TlSrTaO4 (space group P4/nmm); DFT-HSE06; magnetic moment per atom 0.0 μB per atom
Cs2CrI6 (space group Fm-3m, No. 225); DFT-PBE; ΔHf -0.9 eV atom⁻¹
CoCr5S8 (space group P2/m, No. 10); DFT-r2SCAN; mass per unit volume 4.20 g cm⁻³; decomposition energy ΔEd (compound minus competing phases) 28 meV/atom; cohesion energy 4.22 eV atom⁻¹
EuRh5H2 (space group Cmmm); DFT-r2SCAN; ΔHf -0.2 eV atom⁻¹
BaPd2Si2 (space group I4/mmm, No. 139); DFT-PBE; volume 22 Å^3/atom
sodium hexafluorophosphate (NaPF6) (space group R-3, No. 148); DFT-HSE06; calculated minimum direct band gap 10.21 eV
Ca2LaFe3O8 (space group Pmc21, No. 26); r²SCAN+U; ΔHf -2.6 eV atom⁻¹
SrZrF6 (space group Fm-3m); DFT-r2SCAN; volume 22 Å^3/atom
Cs2KRhF6 (space group Fm-3m, No. 225); DD-r²SCANH with spin-orbit coupling; offset of the lowest direct gap above the band gap computed with DD-r²SCANH 0.00 eV
UGeTe (space group I4/mmm, No. 139); r²SCAN+rVV10; volume 25 Å^3/atom [expt.: volume = 24.73 Å³/atom (diffraction)]
RbFeF3 (space group I4/mcm, No. 140); DFT-r2SCAN; ΔHf -2.7 eV atom⁻¹
LiAuS (space group Cmme, No. 67); HSE06 with spin-orbit coupling; offset of the lowest direct bandgap above the fundamental bandgap (HSE06 hybrid functional with spin–orbit interaction) 0.65 eV; SOC-induced band gap narrowing (HSE06) 0.15 eV
TiCoAl2 (space group Cmcm, No. 63); DFT-r2SCAN; shear modulus 70 GPa; Young's modulus of elasticity 180 GPa
PbTiB2O6 (space group Pmn21, No. 31); DFT-PBE; magnetic moment per atom 0.0 μB per atom
LiBePS4 (space group P-42c); DFT-HSE06; calculated energy gap 3.3 eV
CaNiTi2O6 (space group R3, No. 146); r²SCAN+U; calculated minimum direct band gap 3.63 eV
Na2CdSe2 (space group P-4m2, No. 115); r²SCAN+rVV10; ΔHf -0.9 eV atom⁻¹
CuZn2GaTe4 (space group I-42m); r²SCAN with spin-orbit coupling; spin-orbit split-off energy ΔSO (r2SCAN) 0.622 eV; r2SCAN spin splitting at the valence band maximum 1 meV; valence-band-edge Rashba constant calculated with r²SCAN 0.07 eV Å; uniaxial share of the spin texture around the valence band maximum, calculated with r2SCAN 50 %; r2SCAN overall share of valence-band-edge spins along a single axis 50 %
GdAgS2 (space group R-3m, No. 166); r²SCAN+rVV10; mass per unit volume 6.40 g cm⁻³; decomposition energy ΔEd (compound minus competing phases) 28 meV/atom; cohesion energy 4.91 eV atom⁻¹
Ca(HSO4)2·H2O (space group C2); r²SCAN+rVV10; volume 11 Å^3/atom
ScPt2In (space group I4/mmm); DFT-r2SCAN; volume 17 Å^3/atom
RbIF8 (space group Amm2); DFT (LDA); mass per unit volume 4.34 g cm⁻³
L12 FePt3 (space group Pm-3m, No. 221); DFT-r2SCAN; largest site-resolved magnetic moment 3.61 Bohr magnetons; saturation magnetisation μ_0M_s 0.00 T; abs((N_↑ − N_↓)/(N_↑ + N_↓)) at EF 0.0 %; E(lowest non-FM order) − E(FM) -36 meV per magnetic atom [expt.: ordered moment = 3.3 μB (Cu3Au type, for Fe, atomically ordered, neutron diffraction); Fe0.25Pt0.75 (alloy, Fm-3m): saturation moment per atom = 0.94 μB (4.2 K, magnetization)]
KAgS (space group P63/mmc, No. 194); optB86b-vdW; mass per unit volume 4.05 g cm⁻³
YbZnIn (space group P63/mmc, No. 194); DFT-r2SCAN; volume 23 Å^3/atom
Sr2(CN2)Br2 (space group C2/m, No. 12); DFT-r2SCAN; calculated energy gap 4.6 eV
TlGa2F7 (space group C2/m); r²SCAN+rVV10; calculated energy gap 4.7 eV
Cs2AgInCl6 double perovskite (space group Fm-3m); DFT-HSE06; calculated minimum direct band gap 2.42 eV
YFe4B (space group P6/mmm, No. 191); DFT-r2SCAN; volume 13 Å^3/atom
Ag2TiCl6 (space group P42/mnm, No. 136); r²SCAN+U+rVV10; magnetic moment per atom 0.0 μB per atom
CoFeVO5 (space group C2/c, No. 15); r²SCAN+U; ΔHf -1.9 eV atom⁻¹
Ni4Zn5Sb4 (space group P-43m, No. 215); DFT-r2SCAN; mass per unit volume 8.09 g cm⁻³; decomposition energy ΔEd (compound minus competing phases) 132 meV/atom; cohesion energy 2.88 eV atom⁻¹; Fermi-level density of states 0.22 per eV per atom